| Compound | Space group | System | Functional | Remark | Result | expt. |
|---|---|---|---|---|---|---|
| K4ZnP2 | R-3m, #166 | +1.5% shear deformation between [0001] and [1-100] | PBEsol | - | calculated lowest direct bandgap 1.004 eV | - |
| NiBi2SnO6 | R3, #146 | - | MACE-MPA-0 (machine-learned potential) | - | cell volume per atom 13.5 Å^3/atom | - |
| Cd5Se2Te3 | I-4m2 | at 1 GPa | PBEsol | - | cell volume per atom 31.3 Å^3/atom | - |
| Co3NiSi8 | Pm-3m, #221 | - | PBEsol | - | lattice parameter a 5.336 angstrom; ρ_calc 5.029 g/cc; average nearest-neighbour interatomic distance 2.307 angstrom; shortest Ni–X distance (X in the first shell) 2.328 angstrom; longest Ni–neighbour distance in the first coordination sphere 2.328 angstrom | - |
| SnSe2 | - | 2D sheet, strained +0.5% along both in-plane axes | PBE | without LO-TO splitting | highest phonon wavenumber at q = 0 (without LO–TO splitting) 248 cm-1 | - |
| InGa3N4 | P3m1 | -2% uniaxial strain along [0001] | PBE+D4 | - | ΔE vs. the undeformed cell 4.750 meV/atom; σ_uniaxial (tensile > 0) -5.965 GPa | - |
| Co2ZrSi2 | I4/mmm, #139 | uniaxial [110] strain of -1.5% | PBEsol | - | cell volume per atom 13.0 Å^3/atom | - |
| anti-rutile Ti2N | - | uniaxial [100] strain of -3% | PBE | - | lowest zone-center optical phonon frequency (negative if imaginary) 95.43 cm-1 | - |
| PdNi7Ge4Si4 | Pm | +1.5% biaxial strain in the (001) plane | PBE | - | lattice parameter a 5.901 angstrom; b 3.450 angstrom; lattice constant c 10.63 angstrom; ρ_calc 7.057 g/cc; average nearest-neighbour interatomic distance 2.346 angstrom; shortest Si–X distance (X in the first shell) 2.297 angstrom | - |
| Ag | R-3m, #166 | - | PBE | - | cell volume per atom 17.8 Å^3/atom | Ag (Fm-3m): volume = 17.05 Å³/atom (293 K, diffraction) |
| Sn3PbO4 | - | 2D sheet, uniaxial strain εyy = -0.8%, y in-plane and ⊥ shortest lattice vector | optB86b-vdW | doubtful | ionisation energy 5.59 eV | - |
| TaZrSi2 | R-3m | -2% biaxial strain in the (0001) plane | PBEsol | doubtful | average vF 5.338 10⁵ m/s | - |
| AlCl3 | - | 2D sheet, strained -2% along both in-plane axes | r²SCAN | without LO-TO splitting | highest phonon wavenumber at q = 0 (without LO–TO splitting) 509 cm-1 | - |
| w-BN | P63mc, #186 | - | PBEsol | - | lowest zone-center optical phonon frequency (negative if imaginary) 469.6 cm-1 | - |
| Ca2FeNiO6 | P4/mmm, #123 | - | PBE | - | density of states within about 0.2 eV of the Fermi energy 0.437 states/eV per atom; spin polarisation in the vicinity of the Fermi level -30.87 %; largest atomic spin magnetic moment 2.579 μ_B | - |
| In3GaN4 | Cm | +2.4% biaxial strain in the (001) plane | PBE | - | lattice parameter a 13.13 angstrom; b 3.568 angstrom; lattice constant c 5.995 angstrom; ρ_calc 6.368 g/cc; average nearest-neighbour interatomic distance 2.092 angstrom; shortest In–X distance (X in the first shell) 2.143 angstrom | - |